Calculated properties

When Zr2Ta5C7 (space group C2/m) is calculated with GGA-PBEsol, the lattice parameter a is 10.55 Å, the lattice parameter b is 3.182 Å and the length of lattice vector c is 9.537 Å.
When Sb substituting for Se in Mg3SSe2 (space group I-4m2) (10% Sb) is calculated with r²SCAN, the lattice parameter a is 4.141 Å, the length of lattice vector c is 17.79 Å, the average distance from the dopant site to its 4 nearest neighbors is 2.772 Å and the relative variation of the volume per atom is 1.976 %.
We ran GGA-PBE on Cu (space group Fm-3m) and found that its lattice parameter a is 3.619 Å, its calculated density is 8.906 g/cc, its average nearest-neighbour interatomic distance is 2.559 Å and its separation of the closest pair of atoms is 2.559 Å. Experiment gives it a = 3.615 Å (face-centered cubic, 300 K) and a density of 8890 kg/m³ (fcc).
When a freestanding sheet of ZnTiO2Cl2 is calculated with GGA-PBE, the lattice parameter a is 3.368 Å, the lattice parameter b is 3.737 Å, the average nearest-neighbour interatomic distance is 2.106 Å, the geometric thickness (center to center of the outermost atoms) is 5.420 Å and the average bond length from Zn to its 6 closest atoms is 2.293 Å.
When a silicon substitutional on boron (Si_B) in calcite-type InBO3 (12.5% Si substitution) is calculated with r²SCAN, the lattice parameter a is 4.903 Å, the length of lattice vector c is 15.60 Å, the average distance from the dopant site to its 3 nearest neighbors is 1.603 Å and the relative variation of the volume per atom is 2.742 %.
When Fe5Co3 (space group Im-3m) is calculated with GGA-PBEsol, the lattice parameter a is 5.604 Å.
We ran r²SCAN on Zn substituting for Al (next to 4 N) in Ga4Al2N5P (space group P3m1) (1 in 8) and found that its lattice parameter a is 3.251 Å, its length of lattice vector c is 16.28 Å, its average distance from the dopant site to its 4 nearest neighbors is 2.049 Å and its relative variation of the volume per atom is 0.139 %.
We ran r²SCAN on a nitrogen substitutional on oxygen (N_O) (site 3 of 3) in RuIr3O8 (space group C2/m) (12.5% N substitution) and found that its lattice parameter a is 9.014 Å, its lattice parameter b is 6.308 Å, its length of lattice vector c is 4.504 Å, its average distance from the dopant site to its 3 nearest neighbors is 1.933 Å and its relative variation of the volume per atom is -0.019 %.
When Cd5SeTe4 (space group Cm) is calculated with GGA-PBEsol, the lattice parameter a is 7.824 Å, the lattice parameter b is 4.529 Å, the length of lattice vector c is 18.60 Å, the calculated density is 5.858 g/cc, the average nearest-neighbour interatomic distance is 2.747 Å and the average bond length from Se to its 4 closest atoms is 2.689 Å.
When InBPAs (space group P3m1) is calculated with GGA-PBEsol, the lattice parameter a is 3.710 Å, the length of lattice vector c is 6.386 Å, the calculated density is 5.052 g/cc, the average nearest-neighbour interatomic distance is 2.148 Å and the separation of the closest pair of atoms is 1.953 Å.
We ran GGA-PBE on hexagonal WSi2 (space group P6_422) and found that its lattice parameter a is 4.615 Å, its length of lattice vector c is 6.645 Å, its calculated density is 9.757 g/cc, its average nearest-neighbour interatomic distance is 2.579 Å and its separation of the closest pair of atoms is 2.572 Å. Experimentally, it has a = 4.614, c = 6.414 Å (hexagonal) and a density of 10.12 g/cm³ (CrSi2 type (C40), X-ray density).
We ran GGA-PBEsol on an indium substitutional on tin (In_Sn) in TiSnSe (space group P3m1) (25% In substitution) and found that its lattice parameter a is 3.341 Å, its length of lattice vector c is 6.294 Å, its average distance from the dopant site to its 12 nearest neighbors is 3.195 Å and its relative variation of the volume per atom is -0.200 %.
We ran GGA-PBE on NiTi2 (space group Fm-3m) and found that its lattice parameter a is 5.844 Å, its calculated density is 5.140 g/cc, its average nearest-neighbour interatomic distance is 2.530 Å and its separation of the closest pair of atoms is 2.530 Å.
When C substituting for P (next to 1 Mg and 3 Sn) in MgSnP2 (space group P3m1) (1 in 18) is calculated with GGA-PBE, the lattice parameter a is 4.120 Å, the length of lattice vector c is 6.804 Å, the average distance from the dopant site to its 4 nearest neighbors is 2.270 Å and the relative variation of the volume per atom is -2.728 %.
When an arsenic substitutional on germanium (As_Ge) in WGeSi (space group I4mm) (site fraction 1/9) is calculated with GGA-PBEsol, the lattice parameter a is 3.256 Å, the length of lattice vector c is 8.027 Å, the average distance from the dopant site to its 10 nearest neighbors is 2.677 Å and the relative variation of the volume per atom is 0.276 %.
We ran r²SCAN on Na3As-type Na3Sb and found that its lattice parameter a is 5.320 Å, its length of lattice vector c is 9.474 Å, its calculated density is 2.728 g/cc, its average nearest-neighbour interatomic distance is 3.111 Å and its separation of the closest pair of atoms is 3.072 Å. Measurements on it find a = 5.366 Å (Na3As type) and a density of 2.67 g/cm³ (hexagonal, calculated density).
When ZrSn2S6 (space group C2/m) is calculated with r²SCAN+D3(BJ), the lattice parameter a is 13.37 Å, the lattice parameter b is 3.657 Å, the length of lattice vector c is 8.790 Å, the calculated density is 4.167 g/cc, the average nearest-neighbour interatomic distance is 2.559 Å and the interaxial angle β in the conventional cell is 105.0 degrees.
When an arsenic substitutional on sulfur (As_S) (next to 4 Cd and 2 Sn) in Cd3SnS4 (space group Cmmm) (6.25% As substitution) is calculated with GGA-PBEsol, the lattice parameter a is 7.724 Å, the lattice parameter b is 10.94 Å, the length of lattice vector c is 3.881 Å, the average distance from the dopant site to its 6 nearest neighbors is 2.733 Å and the relative variation of the volume per atom is -0.019 %.
When an arsenic substitutional on germanium (As_Ge) (site 2 of 3) in ordered Ge0.75Si0.25 (space group R-3m) (biaxial ε_∥ = +1% in (0001) ({111} in cubic indices), 1/24 substitution) is calculated with GGA-PBE, the lattice parameter a is 4.057 Å, the length of lattice vector c is 39.27 Å, the average distance from the dopant site to its 4 nearest neighbors is 2.542 Å and the relative variation of the volume per atom is 0.357 %.
When NbTi3O8 (space group Pmm2) is calculated with r²SCAN, the lattice parameter a is 3.856 Å, the lattice parameter b is 6.073 Å and the length of lattice vector c is 8.959 Å.
We ran PBE+D3(BJ) on an iron substitutional on molybdenum (Fe_Mo) in ordered W0.5Mo0.5SSe (space group P-6m2) (site fraction 1/4) and found that its lattice parameter a is 3.217 Å, its length of lattice vector c is 12.33 Å, its average distance from the dopant site to its 6 nearest neighbors is 2.345 Å and its relative variation of the volume per atom is -0.464 %.
When ordered Cd0.75Hg0.25S0.25Te0.5Se0.25 (space group Cm) is calculated with r²SCAN, the lattice parameter a is 8.909 Å, the lattice parameter b is 8.919 Å and the length of lattice vector c is 6.261 Å.
We ran GGA-PBEsol on CoNiSi4 (space group P4/nmm) and found that its lattice parameter a is 3.773 Å, its length of lattice vector c is 10.74 Å, its calculated density is 4.994 g/cc, its average nearest-neighbour interatomic distance is 2.297 Å and its separation of the closest pair of atoms is 2.280 Å.
When Si2GeN4 (space group P2_1/m) is calculated with LDA, the lattice parameter a is 7.701 Å, the lattice parameter b is 2.950 Å and the length of lattice vector c is 7.732 Å.